At the derived from G0W0 with the Bethe-Salpeter equation (from r2SCAN) level, NaAlS2 in I-42d shows a calculated mismatch between the optical gap and 5.2 eV of 0.24 eV.

According to HSE06, K₃Li₂Be₆F₁₇ in R-3 has a calculated band gap of 8.50 eV.

At the r2SCAN level, AgMgF₅ in C2/c shows a density of 4.04 g/cm³, an energy above competing phases of 19 meV/atom and a cohesive energy of 3.57 eV/atom.

According to r2SCAN, Hf₂TcCu in Fm-3m has a formation energy of -0.36 eV/atom.

At the r2SCAN level, Sr₂Ni₃Sb₂O₁₂ in P312 shows a formation energy of -1.72 eV/atom.

According to r2SCAN, V2W3GeC4 in P-6m2 (no spin) has a density of 11.81 g/cm³, a cohesive energy of 7.01 eV/atom and a states at Fermi level of 0.47 per eV per atom.

According to PBEsol+DMFT at 600 K with a fixed double counting, paramagnetic, YFe₄Co₄Ni₄ in I4/mmm (double counting: fixed, kelvin: 600) has a paramagnet's gap by DMFT of 0.0 eV, a paramagnet's largest lasting local moment along one axis by DMFT of 2.3 μB and a largest instantaneous local moment along one axis by DMFT of 2.63 μB.

At the PBE level, RhPd₈Al in Cmmm shows a formation energy of -0.23 eV/atom.

At the r2SCAN level, Mn4Ni4PtCd in R-3m shows a volume of 13.4 Å³/atom.

At the r2SCAN level, FePtGe2 in C2/m shows a net magnetic moment of 0.00 μB/atom.

At the PBE level, α-lithium aluminate in R-3m shows a volume of 8.3 Å³/atom. When LiAlO2 (P41212) is measured, the volume is 10.52 Å³/atom (diffraction).

At the r2SCAN level, BaPbFe₂O₅ in C2 shows a density of 5.97 g/cm³ and a cohesive energy of 5.03 eV/atom.

At the r2SCAN level, CoCrN2 in P-4m2 shows a density of 5.59 g/cm³, a cohesive energy of 4.80 eV/atom and a states at Fermi level of 0.19 per eV per atom.

According to r2SCAN, OsBe3B2 in Imm2 has a net magnetic moment of 0.00 μB/atom.

According to r2SCAN, MgNi₃ in I4/mmm has a formation energy of 0.00 eV/atom.

At the derived from G₀W₀@HSE06 level, Cs₅H₂₃ in P3 (start: HSE06) shows a widening of HSE06's gap by G0W0 of 2.02 eV.

According to r2SCAN+rVV10, AgVCl₆ in Fddd has a net magnetic moment of 0.00 μB/atom.

According to r2SCAN, CaMnGe in P4/nmm has a largest atomic moment of 3.91 μB, a magnetisation of 0.00 T and a lead of parallel spins over the best other order of -321.3 meV per magnetic atom. In the lab, CaMnGe (P4/nmm) shows an ordered moment of 3.34 μB (powder, for Mn, neutron diffraction).

According to r2SCAN+U, Sr₂FeHfO₆ in R-3 has a formation energy of -2.94 eV/atom.

At the r2SCAN level, Cs₂TlCuF₆ in Fm-3m shows a net magnetic moment of 0.00 μB/atom.

According to r2SCAN, LaYNiMnO6 in P-1 has a largest atomic moment of 2.62 μB, a magnetisation of 0.52 T and a lead of parallel spins over the best other order of 16 meV per magnetic atom.

At the r2SCAN+U level, PbCo₂H₃O₂(PO₄)₂ in P-1 shows a largest atomic moment of 3.03 μB, a magnetisation of 0.00 T and a lead of parallel spins over the best other order of -6 meV per magnetic atom.

At the a learned potential, which relaxed it where DFT didn't level, Zr3V2Ge3B in P63/mcm shows a volume, as a learned potential alone relaxes it of 15.62 Å³ per atom, a formation energy, as a learned potential alone relaxes it of -0.770 eV per atom and an energy above rivals, as a learned potential alone relaxes it of 45 meV per atom.

At the r2SCAN level, EuNiAl₄Si₂ in P4/mmm shows a shear modulus of 62 GPa and a Young's modulus of 153 GPa.

According to r2SCANh, Ba2(SeO3)(SeO4) in Pmc21 has a volume of 17.0 Å³/atom.

At the PBE level, FeTeI7 in R3m shows a density of 3.75 g/cm³, an energy above competing phases of 15 meV/atom and a cohesive energy of 1.97 eV/atom.

At the PBE level, ReMnB in Pnma shows a largest atomic moment of 0.63 μB, a magnetisation of 0.00 T, a size of the spin polarisation at Fermi level of 0.0 % and a lead of parallel spins over the best other order of -65 meV per magnetic atom.

According to r2SCAN+D4, (SBr2Cl)(SO3Cl) in P-1 has a formation energy of -0.62 eV/atom.

At the HSE06 level, Zr2SiO6 in C2/c shows a calculated least direct gap of 5.78 eV.

At the r2SCAN+rVV10 level, Lu₂SnTe₄ in Pnma shows a formation energy of -1.14 eV/atom.

At the PBE level, KLi2Bi in Fm-3m shows a volume of 25.1 Å³/atom.

According to PBE, MoS₂Cl₃ in P-1 has a calculated band gap of 1.49 eV.